DFT results

Crystal	Space group	System	Functional	Remark	Result	lab value
ordered Al0.625Ga0.375Sb0.5As0.5	Cm, no. 8	-	WC	doubtful: the gap is so narrow that the bands may be crossed or inverted	theoretical band gap 0.1 eV	-
In3BN2P2	P3m1, no. 156	(0001) biaxial strain, ε = -3.6%	PET-OMAD-S (machine-learned potential)	-	energy relative to the unstrained cell 25.26 meV/atom; mean in-plane stress, positive in tension -6.830 GPa	-
ordered Mg0.25Cd0.75Se0.75Te0.25	Pmm2, no. 25	-	r2SCAN meta-GGA	-	reflectance at 589 nm 31.51 %; refractive index at 589 nm 3.549; extinction coefficient at 589 nm 0.188; refractive index at 193 nm 1.471; extinction coefficient at 193 nm 2.003	-
CH3GeNO	Pnma, no. 62	-	DD-r2SCANH	-	theoretical smallest direct gap 8.816 eV	-
MnFeGe	Pmmn, no. 59	under biaxial strain of +2.4% in the (001) plane, other dimensions fixed	DFT (PBEsol)	-	magnetic moment 1.6 μB per atom	-
h-Fe3O4	Cmcm, no. 63	external pressure of 5 GPa	DFT (PBEsol)	not the ground state	magnetic moment 1.3 μB per atom	Fe3O4 (Fd-3m) at ambient pressure: saturation moment per atom = 0.586 μB (approximate)
AgCd2GaSe4	Cm, no. 8	(010) biaxial strain, ε = +2%	r2SCANh	-	theoretical smallest direct gap 0.538 eV	unstrained AgCd2GaSe4 (Pmn21): band gap = 1.7 eV (293 K, optical absorption edge)
Cd7Sn2	P-31m, no. 162	-	r2SCAN meta-GGA	-	density 8.092 g/cm³; mean distance to the nearest neighbour 3.045 Å; lattice constant a 5.780 Å; lattice constant c 7.265 Å; mean distance from the Cd site to its 12 nearest neighbours 3.210 Å	-
Be2Cd3SSe4	I-4m2, no. 119	(001) biaxial strain, ε = -1.5%	GW (G0W0 from PBEsol)	-	theoretical band gap 1.7 eV	-
BeHg3STe3	Amm2	-	PET-OMat-S (machine-learned potential)	-	bulk modulus 41 GPa	-
CrCo2Te4	C2/m, no. 12	-	DFT (PBEsol)	-	magnetic moment 0.5 μB per atom	-
Y2Pt2In	P4/mbm	-	SevenNet-l3i5 (machine-learned potential)	-	bulk modulus 95 GPa	-